| Crystal | Symmetry | System | Functional | Remark | Volume per atom [Å3/atom] | observed |
|---|---|---|---|---|---|---|
| Al<sub>3</sub>NP<sub>2</sub> | P6<sub>3</sub>mc, No. 186 | P = 5 GPa | DFT (r2SCAN) | - | 16.1 | - |
| half-Heusler CuMgSb | - | - | DFT (r2SCAN) | - | 19.7 | volume 19.55 Å³/atom (diffraction) |
| MoW<sub>3</sub>O<sub>12</sub> | Pm, No. 6 | (001)-plane biaxial strain: +1.6% | PET-MAD-S 1.6 (machine-learned potential) | - | 14.2 | - |
| Mg<sub>3</sub>HgTe<sub>4</sub> | R3m, No. 160 | - | MACE-MPA-0 (machine-learned potential) | - | 35.2 | - |
| Pb<sub>3</sub>ZnSe<sub>4</sub> | I-42m, No. 121 | - | MS-B86bl | - | 35.6 | - |
| SrCaBr<sub>4</sub> | Cmmm, No. 65 | - | DFT (PBEsol) | - | 35.3 | - |
| SrCu | R-3m, No. 166 | - | DFT (PBEsol) | - | 29.8 | - |
| Cu<sub>2</sub>STe | R3m, No. 160 | - | vdW-DF-C09 | - | 20.8 | - |
| HgZn<sub>3</sub>S<sub>4</sub> | Cm, No. 8 | - | r2SCAN+D3(BJ)-ATM | - | 20.8 | - |
| Sc<sub>3</sub>Se<sub>2</sub>S | Cmcm, No. 63 | - | DFT (PBEsol) | - | 19.0 | - |
| chalcopyrite cadmium silicon arsenide | - | - | PET-OMAD-S (machine-learned potential) | - | 23.7 | - |
| RuRh<sub>2</sub>Pt | I-4m2, No. 119 | uniaxial [001] strain of +1% | DFT (r2SCAN) | - | 14.1 | - |
| TaIrCuAl | F-43m, No. 216 | - | DFT (r2SCAN) | - | 14.6 | - |
| Sn<sub>4</sub>PbSeTe<sub>4</sub> | Cm, No. 8 | - | hybrid DFT (HSE06) | - | 32.1 | - |
| β′-molybdenum trioxide | - | - | PET-MAD-S 1.6 (machine-learned potential) | - | 13.4 | volume 13.18 Å³/atom (diffraction) |
| LaCo<sub>2</sub>SiAs | I4mm, No. 107 | - | hybrid DFT (HSE06) | doubtful: the cell isn't fully relaxed | 16.6 | - |